Simulation summary

| Formula | Symmetry | System | Functional | Remark | Result | experimental value |
|---|---|---|---|---|---|---|
| B2S3 | R-3c | - | DFT-LDA | - | effective mass of electrons 0.30 m_0 | - |
| Ti4Pt3NiSi8 | Pm | - | DFT (PBE) | - | shortest center-to-vertex distance in the Pt coordination polyhedron 2.413 Å; maximum distance from Pt to its first-shell neighbors 2.916 Å | - |
| Hf3TiV8 | R3m | - | DFT (PBE) | - | net spin moment 0.01 μB per atom | - |
| alpha-Sn | Fd-3m | - | PET-OMat-S (machine-learned potential) | - | bulk modulus B 34 GPa | bulk modulus = 42.5 GPa (semiconducting form) |
| KBiHf2O6 | Amm2 | - | DFT (PBEsol) | - | D_calc 8.363 g/cm^3; ⟨dNN⟩ 2.128 Å; cell length a 8.223 Å; cell parameter along the b axis 5.749 Å; cell parameter along the c axis 5.890 Å; average of the 11 shortest interatomic distances from the Bi site 2.792 Å | - |
| NaSc2AgO4 | C2/m | - | DFT (PBE) | - | mh* (harmonic average over directions) 1.768 m_0 | - |
| galena (PbS) | Fm-3m | - | rev-vdW-DF2 | - | D_calc 7.456 g/cm^3; ⟨dNN⟩ 2.987 Å; cell length a 5.974 Å; average of the 3 shortest interatomic distances from the Pb site 2.987 Å | density = 7.6 g/cm³ (cubic, 298 K), a = 5.936 Å (halite, 298 K) |
| In2AgCuCl8 | P-4 | - | DFT (PBE) | - | theoretical minimum direct band gap 1.232 eV | - |
| LuNbO4 | P2/c | - | MACE-MPA-0 (machine-learned potential) | - | V/N 12.1 Å³/atom | - |
| fcc CoH | - | - | DFT (PBE) | - | elastic modulus C12 139.5 GPa; elastic modulus C44 119.1 GPa; maximum atom-resolved spin moment 1.220 μB; Poisson's ratio νH in the Hill approximation 0.271; longitudinal wave speed cL in a polycrystal 6.775 km/s; polycrystalline shear wave velocity 3.797 km/s | ordered moment = 1.3 μB (powder, for Co) |
| cubic Li3Sb | - | - | PET-OMAD-S (machine-learned potential) | - | V/N 17.0 Å³/atom | volume = 17.64 Å³/atom (diffraction) |
| AlSc3N4 | Pmmm | - | DFT (PBEsol) | without LO-TO splitting | highest phonon wavenumber at q = 0 (without LO–TO splitting) 680 cm-1 | - |
| W2SSe3 | Pmm2 | - | r2SCAN+rVV10 | - | V/N 20.0 Å³/atom | - |
| HfSnO4 | P2/c | - | DFT (PBE) | - | cell length a 5.682 Å; cell parameter along the b axis 5.680 Å; cell parameter along the c axis 6.024 Å; D_calc 7.025 g/cm^3; ⟨dNN⟩ 2.066 Å; interaxial angle β in the conventional cell 118.6 deg | - |
| InGaSSe | P-6m2 | ε_[0001] = -3%, uniaxial | PBE+D3(BJ) | - | cell length a 3.820 Å; cell parameter along the c axis 15.67 Å; D_calc 4.956 g/cm^3; ⟨dNN⟩ 2.508 Å; shortest center-to-vertex distance in the S coordination polyhedron 2.407 Å; maximum distance from S to its first-shell neighbors 2.407 Å | - |
| Eu2NiIn8 | P4/mmm | - | PBE+U | - | cell length a 4.706 Å; cell parameter along the c axis 12.54 Å | - |